First-principles data

silver cadmium aluminum sulfide AgCd2AlS4 (space group I-42m); r2SCAN; computed minimum direct energy gap: 1.855 eV
ordered Zn0.25Cd0.5Hg0.25Se (space group Pmm2); PBEsol (remark: doubtful: the gap is so narrow that the bands may be crossed or inverted); computed minimum direct energy gap: 0.141 eV
yttrium orthotantalate (space group I-4m2); PBEsol; computed minimum direct energy gap: 3.070 eV [expt.: YTaO4 (C2/c): optical gap 5.0 eV (single crystal, absorption edge from Tauc plots of polarized transmittance)]
ordered AuGa0.5Al0.5O2 (space group Pnnm); HSE06; computed minimum direct energy gap: 1.528 eV
ordered Si0.5Sn0.5 (space group P-6m2), at p = 2 GPa; MS2; computed minimum direct energy gap: 0.651 eV
SrBa2SeO6 (space group Fm-3m); DD-RSH-CAM; computed minimum direct energy gap: 6.337 eV
HfSiC2 (space group Pmc21), -2.4% biaxial strain in the (001) plane; B3LYP; computed minimum direct energy gap: 1.374 eV
ordered Cd0.75Hg0.25S0.25Te0.75 (space group P3m1), -0.5% [11-20] uniaxial strain; SOGGA11; computed minimum direct energy gap: 0.683 eV